Calculated properties

HSE06 predicts that Pb3CdSeTe3 (Cm) has a calculated VBM–CBM gap of 1.0 eV.

PBEsol+DMFT gives PbTi₂ZrO₆ (Fm3̄m, #225) (pressure: 8 GPa) a calculated VBM–CBM gap of 0.0 eV.

PBEsol predicts that MnBSbO (Pmc2₁, #26) (cell parameters taken from MnBAsO) has a mean NN distance of 1.879 Å and an average distance from the Sb site to its 5 nearest neighbors of 2.421 Å.

WC gives Ir7Ni2 (P-31m) a DOS near E_F (about ±0.2 eV) of 1.230 states/eV per atom.

HSE06+D3 predicts that CF₂OS (P2₁/c, #14) (-2.25% biaxial strain parallel to (010)) has a mean atomic volume of 16 Å3/atom.

r²SCAN gives Ta3MnO8 (Cm) (remark: not the ground state) a DOS near E_F (about ±0.4 eV) of 0.210 states/eV per atom, a spin polarization near the Fermi level of -3.13 % and a highest spin moment of any atom of 4.169 μ_B.

r²SCAN gives Au₂Ag₃ (R3̄m, #166) a DOS near E_F (about ±0.2 eV) of 0.259 states/eV per atom.

PET-OMat-S (machine-learned potential) gives Hg4S3Te (Pm) a lowest ω_opt(Γ) (< 0 if imaginary) of 10.48 1/cm.

r²SCAN gives CuGe₄Se₃Te₂ (I4mm, #107) (pressure: 2 GPa) an a of 3.961 Å, a lattice constant c of 28.48 Å, a crystallographic density D_x of 6.290 g/cc, a mean NN distance of 2.595 Å, a minimum first-shell coordination distance d_min of Cu of 2.630 Å and a maximum first-shell bond length around copper of 2.802 Å.

HSE06+D3 gives C₂N₂ (dicyanogen) (Pbca, #61) (pressure: 2 GPa) a maximum first-shell bond length around nitrogen of 1.152 Å and a relative volume change of -16.68 %.

vdW-DF2 gives HgHO (C2/m) a mean atomic volume of 19 Å3/atom.

LAK gives AgCuSe₂ (P2₁/c, #14) a DOS near E_F (about ±0.2 eV) of 0.342 states/eV per atom.

LDA predicts that MnP-type MoAs (Pnma) (-2% biaxial strain in the (001) plane) has a DOS near E_F (about ±0.2 eV) of 0.594 states/eV per atom.

HSE06+D3 predicts that beta-acetonitrile (MeCN) (Cmc2₁, #36) (pressure: 2 GPa) has an a of 5.676 Å, a b of 5.008 Å, a lattice constant c of 7.422 Å, a crystallographic density D_x of 1.292 g/cc, a mean NN distance of 1.111 Å and a minimum first-shell coordination distance d_min of N of 1.154 Å. In experiments on C2H3N (Cmc21), a = 6.187, b = 5.282, c = 7.887 Å (206 K, diffraction, on the paper's own axes).

HSE06 predicts that CoLi₇ (Fm3̄m, #225) (remark: not the ground state) has a calculated VBM–CBM gap of 0.0 eV.

PBEsol gives PrTiGe (P4/nmm, #129) (+1.6% biaxial strain parallel to (100)) (remark: doubtful) a DOS near E_F (about ±0.2 eV) of 3.455 states/eV per atom and a spin polarization near the Fermi level of 70.55 %.

r²SCAN predicts that Nb₃SnO₈ (P2, #3) has a crystallographic density D_x of 5.683 g/cc, a mean NN distance of 1.948 Å, an a of 4.939 Å, a b of 5.882 Å, a lattice constant c of 5.286 Å and a β angle of the conventional unit cell of 91.33 deg.

r²SCAN gives NiAs-type barium monoxide (P6₃/mmc, #194) (-2% biaxial strain parallel to (101̄0)) (remark: doubtful: two programs disagree under PBEsol) a hole effective mass (harmonic mean over directions) of 0.970 m₀.

WC predicts that GeSi₃C₃Sn (P3m1, #156) (ε = -3% along [0001], all other strain components zero) has a DOS near E_F (about ±0.4 eV) of 0.110 states/eV per atom.

LDA predicts that Ti₃Sn (Pm3̄m, #221) has a bulk modulus of 131 GPa.

r²SCAN predicts that HfSnGe₂O₈ (C2/m, #12) has a mean atomic volume of 11 Å3/atom.

mBEEF gives V₂TiSi₂C₅ (P3m1, #156) (+0.5% biaxial strain parallel to (0001)) a ΔE vs. the undeformed cell of 0.640 meV atom⁻¹ and a mean in-plane normal stress in the tension-positive convention of 2.056 GPa.

LDA predicts that CoAg (P4/nmm, #129) has a DOS near E_F (about ±0.2 eV) of 0.743 states/eV per atom, a ⟨v_F⟩ of 3.526 10⁵ m/s, a spin polarization near the Fermi level of -51.76 %, a modulus of rigidity (Hill average) of 60.46 GPa, a polycrystalline Young's modulus (Hill) of 162.3 GPa and a c11 of 265.1 GPa.

HSE06 gives CaZnGa₃ (I4̄m2, #119) a mean atomic volume of 20 Å3/atom.

PBEsol predicts that CoPd4NiSn2 (Amm2) (on the lattice of AuPd4NiSn2) has a magnetic moment per atom of 0.2 μB per atom.

HSE06 predicts that ordered Sn₀.₅Ge₀.₅Se₀.₂₅S₀.₂₅Te₀.₅ (Pm, #6) (pressure: 1 GPa) has a mean atomic volume of 26 Å3/atom.

PBEsol+DMFT predicts that CrMoAs₂ (Pmc2₁, #26) (pressure: 8 GPa) has a largest long-lived d-shell local moment in the paramagnetic state of 0.731 μ_B, a maximum instantaneous local moment of a d shell of 2.109 μ_B and a ratio of the quasiparticle effective mass to the band mass of 1.491.

LDA (VWN) gives NbS (niobium monosulfide) (P4/nmm, #129) (remark: doubtful) a ⟨v_F⟩ of 4.308 10⁵ m/s.

PET-OMat-S (machine-learned potential) predicts that AgVO3 (R-3) has a mean atomic volume of 12 Å3/atom. When AgVO3 (C2/c) is measured, the volume is 14.08 Å³/atom (diffraction).

r2SCAN+D3(BJ) predicts that C₆H₁₀INO₂ (P1̄, #2) has a mean atomic volume of 10 Å3/atom. In experiments on C6H10INO2 (P-1), the volume is 10.57 Å³/atom (293 K, diffraction).

HSE06 gives ordered Mg₀.₅Hg₀.₅S₀.₇₅Se₀.₂₅ (R3m, #160) a calculated lowest direct bandgap of 1.387 eV, a hole effective mass (harmonic mean over directions) of 0.361 m₀ and a median optical transition energy of 6.354 eV.

r²SCAN gives NaFeClBr₃ (P1, #1) (cell parameters taken from AgFeClBr₃) a highest spin moment of any atom of 3.816 μ_B.